Cr₂PAs (Pmn2₁, orthorhombic) by PET-OMat-S (machine-learned potential) → volume 13.3 Å³ per atom
GeBiSbSe₄ (R3m, rhombohedral) by DFT-LDA → volume 24.9 Å³ per atom
alpha-GaGeTe by PBE+D3(BJ) → volume 27.6 Å³ per atom
Fe-Ni-Pt compound FeNiPt₂ (P4/mmm, tetragonal) by EAM (force field) → volume 12.7 Å³ per atom
B1 PbSe by DFT (PBE) → volume 30.1 Å³ per atom [measured: volume 28.71 Å³/atom (diffraction)]
InAlAsSb (R3m, rhombohedral) by MACE-MPA-0 (machine-learned potential) → volume 23.6 Å³ per atom
HfSiC2 (P63mc) by PET-OMat-S (machine-learned potential) → volume 13.4 Å³ per atom
SnSi₂Ge₃ (P3m1, trigonal) by MACE-MPA-0 (machine-learned potential) → volume 24.2 Å³ per atom
TiGe2O6 (C2) by rigid-ion Morse (force field) → volume 17.6 Å³ per atom
sodium lithium tantalum oxide (NaLiTa₂O₆) (R32, rhombohedral) by SevenNet-0 (machine-learned potential) → volume 11.6 Å³ per atom
Ga₅AsSb₄ (Cm, monoclinic) by LAK → volume 29.3 Å³ per atom
SnC₂SiO₈ (Imm2, orthorhombic) by DFT (PBEsol) → volume 11.5 Å³ per atom
graphite (C) (P63/mmc) by optB88-vdW → volume 8.8 Å³ per atom [measured: volume 8.82 Å³/atom (diffraction)]
Sr3ZrHf2O9 (Cmmm) by MACE-MPA-0 (machine-learned potential) → volume 14.4 Å³ per atom
magnesium zinc oxide (Mg₃ZnO₄) (Pm3̄m, cubic) by MACE-MPA-0 (machine-learned potential) → volume 9.8 Å³ per atom
pyrite PtP₂ by PET-OMat-S (machine-learned potential) → volume 15.8 Å³ per atom [measured: volume 15.40 Å³/atom (diffraction)]
zinc-blende CdSe (F-43m) by bond-order (force field) → volume 27.6 Å³ per atom [measured: CdSe (P63mc): volume 28.05 Å³/atom (diffraction)]
δ-WN by r2SCAN meta-GGA → volume 10.2 Å³ per atom [measured: volume 10.23 Å³/atom (diffraction)]
TiSn₃S₄Se₄ (R3m, rhombohedral) by PET-OMat-S (machine-learned potential) → volume 25.1 Å³ per atom
sodium cadmium chloride (Na₂CdCl₄) (Pbam, orthorhombic) by PET-MAD-S 1.6 (machine-learned potential) → volume 23.5 Å³ per atom
SiGe (C2/c) by DFT (PBEsol) → volume 21.3 Å³ per atom
FePd3 (Pmmm) by EAM (force field) → volume 14.0 Å³ per atom
sodium lithium fluoride (NaLi₃F₄) (Pm3̄m, cubic) by PBE+D3 → volume 9.5 Å³ per atom
ZrSc3B2C4 (Amm2) by PET-OMAD-S (machine-learned potential) → volume 11.5 Å³ per atom
magnesium cadmium indium oxide (MgCdIn₄O₈) (F4̄3m, cubic) by SevenNet-0+D3(BJ) (machine-learned potential) → volume 13.7 Å³ per atom
titanium palladium silicide (TiPdSi₂) (P2₁/m, monoclinic) by r2SCAN meta-GGA → volume 15.0 Å³ per atom
PrOCl (P4/nmm, tetragonal) by DFT-LDA → volume 17.1 Å³ per atom [measured: volume 18.63 Å³/atom (diffraction)]
ZrTiO4 (I-4m2) by PET-OMAD-S (machine-learned potential) → volume 12.7 Å³ per atom
In₄NP₂As (R3m, rhombohedral) by PET-OMat-S+D3(BJ) (machine-learned potential) → volume 23.7 Å³ per atom
Pb₂SnSeTe₂ (Cm, monoclinic) by PET-OMat-S (machine-learned potential) → volume 33.0 Å³ per atom
Mg₄As₂BrCl (P2/m, monoclinic) by PBE+D3 → volume 22.3 Å³ per atom
Na₇LiB₄O₁₀ (P1, triclinic) by MACE-MPA-0 (machine-learned potential) → volume 11.7 Å³ per atom